HfGa2 [I41/amd]
functional: r2SCAN meta-GGA
mean atomic volume: 17.2 A^3/atom
lab value: volume 17.36 Å³/atom (diffraction)

Sc2SbTe [#194]
functional: r2SCAN meta-GGA
mean atomic volume: 25.6 A^3/atom

TbScO3 [#62]
functional: r2SCAN meta-GGA
mean atomic volume: 12.3 A^3/atom
lab value: volume 12.39 Å³/atom (diffraction)

PrGd7Mo12O48 [Cm]
functional: r2SCAN meta-GGA
mean atomic volume: 17.5 A^3/atom